Calculations on SrPuRuO6 (P-31c, #163) with r²SCAN+U yield a NN Ru–O separation of 1.96 Å, a NN Pu–O separation of 2.14 Å and a NN Sr–O separation of 2.53 Å.

With DFT-r2SCAN, we obtain for La2YTaO7 (Cmcm, #63) a density of states effective mass for electrons of 5.5 m_e, an effective density of states in the conduction band at room temperature of 3.2e+20 cm^-3, an energy of the next conduction band above the lowest one of 0.06 eV, an effective mass of a hole (m*h) of 2.6 m_e, a density of states effective mass of holes of 3.9 m_e and an effective density of states for holes at room temperature of 1.9e+20 cm^-3.

Calculations on SbSe (C2/m, #12) with r²SCAN+rVV10 yield a density of states at the Fermi level of 0.075 per eV per atom.

With DFT-r2SCAN, we obtain for Mo3FeB3 (Cmcm) a B–B nearest-neighbor distance of 1.86 Å, a NN Fe–B separation of 2.10 Å and a NN Mo–B separation of 2.30 Å.

With r²SCAN+rVV10, we obtain for Tl2AgSn3S8 (R3m, #160) a total magnetic moment per atom of 0.1 μB/atom.

Calculations on LiTl2AgSe4 (I-4, #82) with r²SCAN+rVV10 yield an E_hull of 18 meV atom⁻¹, a cohesive energy (E_coh) of 3.00 eV/atom, a mass per unit volume of 6.28 g cm⁻³ and a formation enthalpy with spin-orbit coupling of -0.459 eV/atom.

Calculations on CaYBiSe4 (P2/m) with r²SCAN+rVV10 yield a 4d orbital population per Y atom (occupied states) of 1.7, a 6s orbital population per Bi atom (occupied states) of 2.0, a VBM-referenced center of mass of the occupied Bi 6s partial DOS of -9.93 eV, a 6p orbital population per Bi atom (occupied states) of 2.3, a 4p orbital population per Se atom (occupied states) of 4.8 and a VBM-referenced center of mass of the occupied Se 4p partial DOS of -2.27 eV.

Calculations on RhIrGa4 (I41/amd, #141) with DFT-r2SCAN yield a 4d orbital population per Rh atom (occupied states) of 8.5, a centre of gravity of the occupied Rh 4d states with respect to the Fermi energy of -2.78 eV, a 5d orbital population per Ir atom (occupied states) of 8.1, a centre of gravity of the occupied Ir 5d states with respect to the Fermi energy of -2.99 eV, a 4s orbital population per Ga atom (occupied states) of 1.1 and a centre of gravity of the occupied Ga 4s states with respect to the Fermi energy of -6.94 eV.

Calculations on GdH2 (Fm-3m) with DFT-r2SCAN yield a total magnetic moment per atom of 0.0 μB/atom.

With DFT-r2SCAN, we obtain for PdPt7 (Fm-3m, #225) an elastic constant C11 of 314 GPa, an elastic constant C12 of 224 GPa and an elastic constant C44 of 72.4 GPa.

With DFT-r2SCAN, we obtain for Ti2Pd6Pt (C2/m, #12) a resistivity–mean free path product along the worst axis of 18.8 ×10⁻¹⁶ Ω m².

With DFT-r2SCAN, we obtain for ZnGa4As4S (R3m) a 3d orbital population per Zn atom (occupied states) of 10, a VBM-referenced center of mass of the occupied Zn 3d partial DOS of -7.28 eV, a 4s orbital population per Ga atom (occupied states) of 1.0, a VBM-referenced center of mass of the occupied Ga 4s partial DOS of -7.18 eV, a 4p orbital population per Ga atom (occupied states) of 1.8 and a 4s orbital population per As atom (occupied states) of 1.4.

With DFT-r2SCAN, we obtain for Co3S4 (C2/m, #12) a calculated minimum vertical gap between the valence and conduction bands of 0.31 eV.

Calculations on Cs2InSb (Amm2) with r²SCAN+rVV10 yield an average volume per atom of 48 A^3/atom.

Experiment gives AgBiP2Se6 (R-3) a band gap of 1.6 eV (an indirect gap, at 20 K, by optical transmission, on a thin flake). Calculations on AgBiP2Se6 (R-3) with r²SCAN with spin–orbit coupling yield a r²SCAN bandgap including SOC of 1.29 eV.

With r²SCAN+U, we obtain for NiPtHfO6 (P42nm, #102) a Hf quadrupolar coupling constant CQ (absolute value) of 1344 MHz and a highest NQR transition frequency for Hf of 285 MHz.

With r²SCAN+U+rVV10, we obtain for CsNiSbCl6 (P312, #149) a NN Ni–Cl separation of 2.43 Å, a NN Sb–Cl separation of 2.66 Å and a NN Cs–Cl separation of 3.42 Å.

With r²SCAN+rVV10, we obtain for Cs2KAgO2 (Pnnm) an average volume per atom of 25 A^3/atom.

With DFT-r2SCAN, we obtain for BaPt5 (P6/mmm) an elastic constant C11 of 224 GPa, an elastic constant C12 of 109 GPa, an elastic constant C13 of 129 GPa, an elastic constant C33 of 332 GPa and an elastic constant C44 of 71.5 GPa.

With r²SCAN+rVV10, we obtain for Rb2HgSeBr6 (I4/mmm, #139) a NN Hg–Br separation of 2.50 Å, a NN Se–Br separation of 2.58 Å and a NN Rb–Br separation of 3.94 Å.

Calculations on ZnRh2Te4 (Fd-3m) with DFT-HSE06 yield a calculated minimum vertical gap between the valence and conduction bands of 0.98 eV, a calculated Eg (with SOC) of 0.07 eV and a calculated smallest direct gap including spin–orbit coupling (SOC) of 0.69 eV.

Calculations on Ba2Au7Ge (P-4m2) with DFT-r2SCAN (remark: metallic, and in good metals electrons carry most of the heat) yield a ratio of bulk modulus to shear modulus of 7.52, a longitudinal sound velocity vL of 2.73 km s⁻¹, a transverse acoustic velocity of 0.92 km s⁻¹, a Debye-averaged speed of sound of 1.04 km s⁻¹, a θD of 107 K and a lower limit of lattice thermal conductivity of 0.30 W/m·K.

With DFT-r2SCAN, we obtain for LaNiZn (P-62m, #189) a 5d orbital population per La atom (occupied states) of 2.6, a centre of gravity of the occupied La 5d states with respect to the Fermi energy of -2.14 eV, a 4f orbital population per La atom (occupied states) of 0.2, a centre of gravity of the occupied La 4f states with respect to the Fermi energy of -1.42 eV, a 3d orbital population per Ni atom (occupied states) of 8.9 and a centre of gravity of the occupied Ni 3d states with respect to the Fermi energy of -1.76 eV.

With DFT-r2SCAN, we obtain for PdAu6In (Amm2, #38) a resistivity–mean free path product along the worst axis of 12.9 ×10⁻¹⁶ Ω m².

With r²SCAN+rVV10, we obtain for P4N4Cl8 (K form) an in-plane (ab) hole effective mass of 20 m_e and a mh* (∥ c) of 35 m_e.

Calculations on Ag7O8(NO3) (Fmm2) with DFT-r2SCAN yield a partial DOS of Ag 4d states at EF per eV and Ag atom of 0.43, a partial DOS of N 2p states at EF per eV and N atom of 0.006 and a partial DOS of O 2p states at EF per eV and O atom of 0.37.

With DFT-r2SCAN, we obtain for ScPdAgAu (I-4m2, #119) an ε2^inter(3 eV) of 15 and an ε2^inter(5 eV) of 7.6.

Calculations on YAlSe3 (Pm, #6) with r²SCAN+rVV10 yield an elastic constant C46 of 3.6 GPa.

Calculations on PbBAsO5 (P31) with DFT-r2SCAN yield a 6s orbital population per Pb atom (occupied states) of 1.9, a VBM-referenced center of mass of the occupied Pb 6s partial DOS of -4.81 eV, a 6p orbital population per Pb atom (occupied states) of 0.8, a VBM-referenced center of mass of the occupied Pb 6p partial DOS of -3.31 eV, a 2p orbital population per B atom (occupied states) of 1.1 and a VBM-referenced center of mass of the occupied B 2p partial DOS of -6.05 eV.

With DFT-r2SCAN, we obtain for La7Cu3 (P63mc, #186) a total magnetic moment per atom of 0.0 μB/atom.

Calculations on PdAuS2 (R-3m, #166) with DFT-r2SCAN yield an elastic constant C11 of 88.1 GPa, an elastic constant C12 of 55.4 GPa, an elastic constant C13 of 85.0 GPa, an elastic constant C33 of 281 GPa, an elastic constant C44 of 6.1 GPa and an elastic constant C14 of 8.0 GPa.

Calculations on La3SbS2 (Immm, #71) with r²SCAN+rVV10 yield an ε2^inter(0.5 eV) of 13, an ε2^inter(0.75 eV) of 4.8, an ε2^inter(1 eV) of 2.3, an ε2^inter(1.25 eV) of 1.6, an ε2^inter(1.5 eV) of 1.4 and an ε2^inter(2 eV) of 3.7.